We ran TM on cubic GaPd in #221 and found that its average volume per atom is 14.5 Å³ per atom. In the lab, GaPd (P213) shows a volume of 14.68 Å³/atom (295 K, diffraction).

We ran r²SCAN on WRh in Pmma and found that its average volume per atom is 14.7 Å³ per atom.

We ran PET-OMat-S (machine-learned potential) on cubic Hf$_{6}$PdPt in #200 and found that its average volume per atom is 19.9 Å³ per atom.

When hexagonal Al$_{5}$Mo in #182 is calculated with EAM (force field), the average volume per atom is 17.0 Å³ per atom. As measured, it has a volume of 15.43 Å³/atom (diffraction).

We ran EAM (force field) on orthorhombic MoPdPt in #67 (2/2 SL) and found that its average volume per atom is 15.4 Å³ per atom.

When monoclinic CoGe$_{6}$NiPdPt$_{3}$ in #6 is calculated with r²SCAN, the average volume per atom is 14.9 Å³ per atom.

When monoclinic BaCaIr$_{4}$Sr$_{2}$ in #6 (2/2 SL) is calculated with PET-OMAD-S (machine-learned potential), the average volume per atom is 27.0 Å³ per atom.

When 2H-tungsten ditelluride is calculated with rev-vdW-DF2, the average volume per atom is 25.5 Å³ per atom.

When rhombohedral C$_{2}$GaHf$_{4}$In in #166 (1/1 SL) is calculated with PET-MAD-S 1.6 (machine-learned potential), the average volume per atom is 16.8 Å³ per atom.

When tetragonal AgS$_{2}$Sc in #122 is calculated with r²SCAN, the average volume per atom is 24.2 Å³ per atom.

We ran GGA-PBEsol on Hf2Ni8AgHg in P-4m2 (1 + 1 superlattice) and found that its average volume per atom is 12.8 Å³ per atom.

When hexagonal lithium borocarbide (LiBC) in #194 is calculated with WC, the average volume per atom is 7.6 Å³ per atom.

When rhombohedral molybdenum disulphide is calculated with rVV10, the average volume per atom is 18.5 Å³ per atom. Measurements on MoS2 (R3m) find a volume of 17.61 Å³/atom (diffraction).

We ran PET-MAD-S 1.6+D3(BJ) (machine-learned potential) on Zn₂Cd₂SSeTe₂ in P-4, #81 (2 + 2 superlattice) and found that its average volume per atom is 27.1 Å³ per atom.

When monoclinic S$_{2}$Se$_{2}$SrY$_{2}$ in #3 (2/2 SL) is calculated with PET-MAD-S 1.6+D3(BJ) (machine-learned potential), the average volume per atom is 28.2 Å³ per atom.

We ran r²SCAN on orthorhombic GeOPt in #29 and found that its average volume per atom is 14.0 Å³ per atom.